{"compound": "La2Rh3Ni", "space_group": "R-3m", "method": "r2SCAN meta-GGA", "calculated band gap [eV]": 0.00}
{"compound": "MgLa2GeO6", "space_group": "R-3, #148", "system": "uniaxial [11-20] strain of +1%", "method": "HSE12+SOC", "remark": "doubtful: the cells may differ in a second way, such as a distortion that only some of them made, so their differences needn't come from the stated change", "calculated band gap [eV]": 5.89}
{"compound": "NaHfS2", "space_group": "R-3m, #166", "method": "r2SCAN meta-GGA", "density of states within about 0.2 eV of the Fermi level [states/eV per atom]": 0.331, "mean Fermi velocity [10⁵ m/s]": 6.140, "Drude plasma energy (mean over directions) [eV]": 4.205, "Drude plasma energy (in the basal plane) [eV]": 5.055, "Drude plasma energy (along c) [eV]": 1.396, "resistivity times mean free path, ρλ (mean over directions) [10⁻¹⁶ Ω m²]": 17.95}
{"compound": "SrFe2S4", "space_group": "I4/m, #87", "system": "cell parameters taken from BaFe2S4", "method": "r2SCAN meta-GGA", "lowest optical phonon at the zone centre (negative if imaginary) [cm⁻¹]": -60.63}
{"compound": "wurtz-stannite Ag2CdSiS4", "system": "+1.2% [010]/[100] shear strain", "method": "GLLB-SC", "calculated band gap [eV]": 2.40, "experimental value": "unstrained Ag2CdSiS4 (Pmn21): band gap = 2.56 eV (powder, diffuse reflectance)"}
{"compound": "Sc2TeSe", "space_group": "P-6m2, #187", "system": "uniaxial [0001] strain of +4.5%", "method": "SG4", "volume [Å³ per atom]": 22.1}
{"compound": "K2AgSbO4", "space_group": "I-4, #82", "system": "cell parameters taken from K2NaSbO4", "method": "DFT (PBEsol)", "lowest optical phonon at the zone centre (negative if imaginary) [cm⁻¹]": -35.50}
{"compound": "TaAlSeCl4", "space_group": "C2", "method": "DFT (PBEsol)", "remark": "without LO-TO splitting", "highest zone-center phonon frequency [cm⁻¹]": 346}
{"compound": "In6PSb4As", "space_group": "C2", "method": "r2SCAN meta-GGA", "mean distance from As to its 4 nearest neighbours [Å]": 2.664, "mean distance from Sb to its 4 nearest neighbours [Å]": 2.826}
{"compound": "PbRuTeO6", "space_group": "P312", "system": "at 5 GPa", "method": "HSE06 hybrid DFT", "largest spin moment on one atom [μB]": 1.296}
{"compound": "CuAg2C3N3S3", "space_group": "Cm, #8", "system": "ε_biax = +3.6% in the (001) plane", "method": "r2SCAN meta-GGA", "calculated band gap [eV]": 2.22}
{"compound": "Ta2WCN2", "space_group": "Cm", "method": "r2SCAN meta-GGA", "density of states within about 0.2 eV of the Fermi level [states/eV per atom]": 0.055, "resistivity times mean free path, ρλ (mean over directions) [10⁻¹⁶ Ω m²]": 93.89}